{"compound": "Mg5ZnS2Se2Te2", "space_group": "P1", "method": "rMS-RPBEl", "hole effective mass (harmonic mean over directions) [m0]": 0.697}
{"compound": "rhombohedral Al4BAs5", "space_group": "R3m, no. 160", "method": "HSE", "theoretical energy gap [eV]": 1.15}
{"compound": "monoclinic ordered Sr0.5Ca0.5S2", "space_group": "P2/c, no. 13", "method": "r²SCAN", "remark": "without LO-TO splitting", "highest phonon wavenumber at q = 0 (without LO–TO splitting) [cm^-1]": 465}
{"compound": "tetragonal Cs2MgH4", "space_group": "I4/mmm, no. 139", "system": "-1.6% uniaxial strain along [100]", "method": "HSE", "theoretical E_g^dir [eV]": 4.252, "E_strain [meV/atom]": 0.514, "axial stress under uniaxial loading (tensile positive) [GPa]": -0.524}
{"compound": "tetragonal Pb3S2Se", "space_group": "I4/mmm, no. 139", "system": "at 4 GPa", "method": "HSE", "atomic volume [Å3/atom]": 25.8}
{"compound": "trigonal ZrTi3O2S2", "space_group": "P3m1, no. 156", "method": "r2SCAN-L", "atomic volume [Å3/atom]": 13.1}
{"compound": "orthorhombic Ca2Mg2AsSe2Cl", "space_group": "Imm2, no. 44", "method": "GGA-PBEsol", "atomic volume [Å3/atom]": 23.0}
{"compound": "rocksaline MgMoN2", "system": "+1.6% uniaxial strain along [11-20]", "measured": "unstrained MgMoN2 (P63/mmc): volume = 9.68 Å³/atom (298 K, diffraction)", "method": "PET-OMat-S+D3(BJ) (machine-learned potential)", "atomic volume [Å3/atom]": 9.6}
{"compound": "trigonal BaLaCd2Sn2", "space_group": "P-3m1, no. 164", "method": "r²SCAN", "remark": "doubtful: it relaxed to a cell whose proportions differ from the given one's by over 8%", "basal-plane resistivity due to electron-phonon scattering at 300 K [micro-ohm cm]": 86.86, "300 K lattice-scattering resistivity along c [micro-ohm cm]": 757.6, "λ": 0.481, "electronic mean free path at T = 300 K [nm]": 2.998}
{"compound": "SnSi3", "space_group": "Cmcm", "method": "r2SCAN0", "theoretical energy gap [eV]": 1.58}
{"compound": "hexagonal NaBeAs", "space_group": "P-6m2, no. 187", "method": "GGA-PBEsol", "heat of formation [eV atom⁻¹]": -0.35}
{"compound": "Au2InGaSe4", "space_group": "I-42m", "method": "GGA-PBEsol", "heat of formation [eV atom⁻¹]": -0.26}
{"compound": "tetragonal LaTa2Ge2", "space_group": "I4/mmm, no. 139", "method": "GGA-PBEsol", "incompressibility [GPa]": 131}
{"compound": "BaMgBiF", "space_group": "P4/nmm", "system": "+2% biaxial strain in the (001) plane", "measured": "unstrained BaMgBiF (LaOAgS-type (1111) tetragonal, P4/nmm): band gap = 0.9 eV (powder, diffuse reflectance)", "method": "HSE", "theoretical E_g^dir [eV]": 1.516}
{"compound": "hexagonal ditantalum nitride", "space_group": "P-31m, no. 162", "measured": "formation enthalpy = -270.7 kJ/mol, or -0.9352 eV/atom (298.15 K, combustion bomb calorimetry)", "method": "HSE", "heat of formation [eV atom⁻¹]": -1.04}
{"compound": "orthorhombic ordered Mo0.4W0.6C", "space_group": "Amm2, no. 38", "method": "HSE", "remark": "doubtful: it includes the strain energy of another functional's geometry", "heat of formation [eV atom⁻¹]": -0.20}